Calculated properties

When WC [R3m, rhombohedral] is calculated with rev-vdW-DF2, the mean atomic volume is 10.5 A^3/atom. Experimentally, WC (P-6m2) has a volume of 10.38 Å³/atom (diffraction).

We ran PBE+D3(BJ) on ordered Hf0.75Ti0.25S2 [P2/m, monoclinic] (ε_biax = +1.5% in the (001) plane) and found that its mean atomic volume is 21.2 A^3/atom.

When MgZn3O4 [Amm2] (-0.8% uniaxial strain along [010]) is calculated with DFT-r2SCAN, the mean atomic volume is 11.8 A^3/atom.

We ran DFT-r2SCAN on CuFe [P-6m2, hexagonal] and found that its mean atomic volume is 11.8 A^3/atom.